DFT results

- orthorhombic potassium niobium oxide (KNbO3) (Amm2, no. 38), neutral F at an interstitial site, 30-atom cell: r2SCAN total spin magnetic moment of the cell 1 Bohr magnetons, maximum atom-resolved spin moment 0.523 Bohr magnetons
- Tl2WCl4Br2 (C2/m), neutral Cl-on-Br antisite, 36-atom cell, from the pure elements: r2SCAN+SOC (remark: doubtful: it includes the strain energy of another functional's geometry) formation energy -0.36 eV
- In4Se3S, neutral In vacancy (site 8 of 8) in a sheet, 32-atom cell: r2SCAN thickness between the outermost atoms 5.726 Å, average outward movement of the atoms coordinating the defect site -0.432 Å, maximum host-atom displacement 1.498 Å
- orthorhombic YCo2In intermetallic (Pmma, no. 51): MACE-MPA-0 (machine-learned potential) V/N 18.0 Å3/atom
- monoclinic CrPd3Au intermetallic (C2/c, no. 15), (001) surface, 4.5 Å film: r2SCAN (remark: not the ground state; doubtful: it includes the strain energy of another functional's geometry) γ_surf 1.34 J m⁻²
- rhombohedral calcium mercury bromide (CaHgBr2) (R-3m, no. 166): PBEsol stiffness matrix element C13 3.36 GPa, stiffness matrix element C33 8.50 GPa, stiffness matrix element C44 2.11 GPa, VRH Poisson's ratio 0.262, longitudinal sound velocity vl (polycrystalline) 1.711 km s⁻¹, S-wave velocity of the polycrystalline material 0.972 km s⁻¹
- hexagonal Nb2PtGa3 intermetallic (P63/mmc, no. 194): HSE06 computed bandgap energy 0.00 eV
- Mg5Cd3S8 (P-4), Cu substituting for Cd (site 1 of 2), 1 in 6: PBEsol+SOC total spin magnetic moment of the cell 0.998 Bohr magnetons, maximum atom-resolved spin moment 0.370 Bohr magnetons, largest single-atom μ_orb (magnitude) 0.059 Bohr magnetons
- tetragonal zirconium tantalum carbide (ZrTa4C5) (I4/mmm, no. 139): PBEsol V/N 11.2 Å3/atom
- orthorhombic Ba2 Ge4 Pb1 Rh2 Sn1 (Amm2, no. 38): r2SCAN avg. distance from Pb to its 5 NNs 2.913 Å
- tetragonal Cu2CdGeSe4, Mg dopant on a Cu site, 1 in 8: HSE06 (remark: doubtful) computed largest eigenvalue gap in the neighborhood of the Fermi level 0.715 eV; vs observed: undoped Cu2CdGeSe4 (stannite, I-42m): band gap = 1.29 eV (300 K, indirect)
- CaYIr2Ga (Imm2), (010) surface, 8.6 Å film: LDA (remark: doubtful: it includes the strain energy of another functional's geometry) γ_surf 1.87 J m⁻²
- Ag2MnCl5 (P1): r2SCAN computed electronic gap between occupied and empty levels 0.702 eV
- rhombohedral sodium strontium tin chloride (Na2SrSnCl6) (R3, no. 146), K dopant on a Na site (site 1 of 2), 1 in 8: r2SCAN cell length a 7.263 Å, lattice parameter c 18.98 Å, average distance from the dopant site to its 6 nearest neighbors 3.041 Å, volume change per atom 2.388 %
- tetragonal Ta4V3Rh intermetallic (P4/mmm, no. 123), Fe dopant on a vanadium site (site 3 of 3), 1 in 12: r2SCAN+rVV10 N(E) within ~0.4 eV of EF 0.958 states/eV per atom
- monoclinic F4 H1 K1 O1 Te1 (P21, no. 4): HSE06 cell length a 4.987 Å, b-axis lattice constant 7.000 Å, lattice parameter c 7.817 Å
- trigonal ordered Hf0.5Zr0.5NbN2 (P3m1, no. 156), (11-20) surface, 7.6 Å film: HSEsol N(E) within ~0.2 eV of EF 0.336 states/eV per atom
- triclinic La2W2O9, As dopant on a W site (5-fold site), 1 in 4: PBEsol total spin magnetic moment of the cell 1 Bohr magnetons, maximum atom-resolved spin moment 0.377 Bohr magnetons
- triclinic Ag3Zn4Al4 intermetallic (P-1, no. 2): r2SCAN N(E) within ~0.4 eV of EF 0.286 states/eV per atom
- orthorhombic RuGa2 intermetallic (Fddd, no. 70), Co dopant on a Ru site, 1 in 16: HSE06 computed largest eigenvalue gap in the neighborhood of the Fermi level 0.207 eV, computed electronic gap between occupied and empty levels 0.207 eV, total spin magnetic moment of the cell 1 Bohr magnetons, maximum atom-resolved spin moment 1.434 Bohr magnetons; vs observed: undoped RuGa2 (Fddd): optical gap = 0.85 eV (298 K)
- tetragonal CoPt2Al intermetallic (P4/mmm, no. 123), Pb dopant on an Al site, 1 in 8: r2SCAN (remark: doubtful) N(E) within ~0.4 eV of EF 0.414 states/eV per atom, total spin magnetic moment of the cell 15.8 Bohr magnetons
- monoclinic hafnium tantalum niobium carbide (Hf3TaNb2C6) (C2/m, no. 12), (010) surface, 9.6 Å film: BEEF-vdW work function φ 3.87 eV
- delafossite AgAlO2 (R-3m), As substituting for Al, 1 in 16: r2SCAN+rVV10 computed largest eigenvalue gap in the neighborhood of the Fermi level 1.183 eV, computed electronic gap between occupied and empty levels 1.183 eV; vs observed: undoped AgAlO2 (3-layer polytype, R-3m): band gap = 3.2 eV (powder, diffuse reflectance)
- Ca5Bi3O (Fmmm): PBEsol N(E) within ~0.4 eV of EF 0.239 states/eV per atom
- rhombohedral Co3Sn4 intermetallic (R-3m, no. 166), (10-11) surface, 10.3 Å film: optPBE-vdW (remark: doubtful: it includes the strain energy of another functional's geometry) γ_surf 1.10 J m⁻²
- Co4Ni2Al9 (R3): rMS-RPBEl (remark: doubtful: it includes the strain energy of another functional's geometry) formation energy per atom -0.48 eV atom⁻¹
- trigonal Sr3Pt intermetallic (P312, no. 149), K dopant on a Sr site, 1 in 18: PBEsol ΔE_sub 0.98 eV
- monoclinic SrMnBi2 intermetallic (C2, no. 5), neutral vacant Bi site (8-fold site), 32-atom cell, from the pure elements: r2SCAN (remark: doubtful: it includes the strain energy of another functional's geometry) formation energy 0.82 eV
- orthorhombic S1 Se1 W1 (Pnma, no. 62), freestanding sheet, 1 layer: SevenNet-0 (machine-learned potential) (remark: doubtful: it includes the strain energy of another functional's geometry) formation energy per atom -0.76 eV atom⁻¹
- tetragonal Zr2Pd9Zn intermetallic (P4/mmm, no. 123), Ti dopant on a Zr site, 1 in 4: r2SCAN+SOC (remark: doubtful: it includes the strain energy of another functional's geometry) ΔE_sub 0.81 eV
- triclinic As1 Bi1 Co1 O5 (P-1, no. 2): mBEEF maximum atom-resolved spin moment 2.682 Bohr magnetons
- monoclinic magnesium hafnium tantalum nitride (Mg3Hf2TaN6) (C2/m, no. 12), neutral vacant Mg site (site 2 of 2), 36-atom cell, from the pure elements: r2SCAN formation energy 1.96 eV